Computed values

* ZnBe₃Te₄ [No. 8]: r2SCAN meta-GGA calculated energy gap 2.31 eV
* Li₄CuHgGe₂ [No. 115]: r2SCAN+rVV10 shear modulus G 41 GPa, elastic modulus 100 GPa
* (203)-oriented Li₃InP₂ surface [No. 137]: r2SCAN meta-GGA γ_surf 0.60 J/m²
* MgNi [P4/mmm]: DFT (PBEsol) atomic volume 13.6 Å^3/atom
* Tc₇Ni [No. 164]: r2SCAN meta-GGA formation energy from the elements -0.02 eV per atom
* β-yttrium pyrosilicate, temperature: 300: Boltzmann equation in the hybrid HSE06 average κL at 300 K (HSE06, BTE) 9.49 W m⁻¹ K⁻¹, κL along the lowest-κ direction at 300 K (HSE06, BTE) 7.40 W m⁻¹ K⁻¹, κL anisotropy (max/min) at 300 K from the HSE06 phonon BTE 1.55, average phonon broadening relative to mode frequency at 300 K from the BTE with the HSE06 hybrid functional 1.60 %, coherence fraction κC/κL at 300 K (HSE06, BTE) 3.01 % [experimental value: thermal conductivity 6.3 W/(m K) (polycrystal, 295 K, steady-state thermoreflectance)]
* Hf₈C₄N₃ [No. 12]: r2SCAN meta-GGA atomic volume 12.9 Å^3/atom
* spinel MgRh₂O₄: r2SCAN meta-GGA calculated energy gap 1.58 eV